tetragonal yttrium disilicide, +1.5% biaxial strain in the (110) plane by HSE06 (remark: without LO-TO splitting) → highest-frequency Γ mode without LO–TO splitting 422 cm⁻¹
Ba2ZrS2Se2 [I4/mmm] by r2SCAN (remark: without LO-TO splitting) → highest-frequency Γ mode without LO–TO splitting 340 cm⁻¹
ScInW₂N₆ [Pm] by PBEsol (remark: without LO-TO splitting) → highest-frequency Γ mode without LO–TO splitting 956 cm⁻¹
Ca₄TeSI₂ [P2/m] by PBEsol (remark: without LO-TO splitting) → highest-frequency Γ mode without LO–TO splitting 263 cm⁻¹
NaRhS₂ [P3̄m1], +1% uniaxial strain along [11-20] by r2SCAN+D3(BJ)-ATM (remark: without LO-TO splitting) → highest-frequency Γ mode without LO–TO splitting 329 cm⁻¹
KSrSb [P6₃/mmc] by r2SCAN (remark: without LO-TO splitting) → highest-frequency Γ mode without LO–TO splitting 143 cm⁻¹
Cs₃H₂F [Immm] by SevenNet-l3i5 (machine-learned potential) (remark: without LO-TO splitting) → highest-frequency Γ mode without LO–TO splitting 549 cm⁻¹
CaCu [Cmcm], on the lattice of CaAu by PBEsol (remark: without LO-TO splitting) → highest-frequency Γ mode without LO–TO splitting 182 cm⁻¹
VB2 [R-3m], on the lattice of CrB2 by PBEsol (remark: without LO-TO splitting) → highest-frequency Γ mode without LO–TO splitting 1053 cm⁻¹
Sc₃VRu₄ [P4/mmm] by HSE06 (remark: without LO-TO splitting) → highest-frequency Γ mode without LO–TO splitting 360 cm⁻¹
Ag₂SnSTe₂ [Cmc2₁] by r2SCAN (remark: without LO-TO splitting) → highest-frequency Γ mode without LO–TO splitting 279 cm⁻¹
orthorhombic platinum monogermanide, -0.75% biaxial strain in the (100) plane by SevenNet-0 (machine-learned potential) (remark: without LO-TO splitting) → highest-frequency Γ mode without LO–TO splitting 197 cm⁻¹
Ti₃VC₃N [R3m] by PBEsol (remark: without LO-TO splitting) → highest-frequency Γ mode without LO–TO splitting 731 cm⁻¹
Bi4SeTe5 [C2/m] by PBEsol (remark: without LO-TO splitting) → highest-frequency Γ mode without LO–TO splitting 139 cm⁻¹
Si3C [C2/m], +1.5% biaxial strain in the (001) plane by Tersoff (force field) (remark: without LO-TO splitting) → highest-frequency Γ mode without LO–TO splitting 1133 cm⁻¹
paramontroseite vanadium(IV) oxide by SevenNet-0 (machine-learned potential) (remark: doubtful: it relaxed to a cell whose proportions differ from the given one's by over 8%; without LO-TO splitting) → highest-frequency Γ mode without LO–TO splitting 709 cm⁻¹ [lab value: VO2 (low-temperature phase, P21/c): highest zone-centre phonon 710 cm⁻¹ (infrared-active, E perpendicular to a_m, infrared spectroscopy)]
SnPt₃Te₈ [C2/m] by rVV10 (remark: without LO-TO splitting) → highest-frequency Γ mode without LO–TO splitting 154 cm⁻¹
Na₃WO₃F₃ [R3] by AM05 (remark: without LO-TO splitting) → highest-frequency Γ mode without LO–TO splitting 914 cm⁻¹
Mg₂Hg₂Se₃Te [P3m1], +1% biaxial strain in the (0001) plane by r2SCAN (remark: without LO-TO splitting) → highest-frequency Γ mode without LO–TO splitting 303 cm⁻¹
Hf₂Al [I4/mcm], on the lattice of Hf2Si by HSE06 (remark: without LO-TO splitting) → highest-frequency Γ mode without LO–TO splitting 436 cm⁻¹
Cu₂InAlS₃Se [P1] by PBEsol (remark: without LO-TO splitting) → highest-frequency Γ mode without LO–TO splitting 416 cm⁻¹
InAl₄P₃N₂ [R3m] by PET-OMAD-S (machine-learned potential) (remark: without LO-TO splitting) → highest-frequency Γ mode without LO–TO splitting 649 cm⁻¹
4H-carborundum, +4.5% shear strain between [0001] and [1-100] by LDA (remark: without LO-TO splitting) → highest-frequency Γ mode without LO–TO splitting 917 cm⁻¹ [lab value: unstrained SiC (3-layer polytype, F-43m): highest zone-centre phonon 795 cm⁻¹ (Raman)]
Hf₃TiO₈ [C2/m], -1.6% biaxial strain in the (001) plane by PBEsol (remark: without LO-TO splitting) → highest-frequency Γ mode without LO–TO splitting 801 cm⁻¹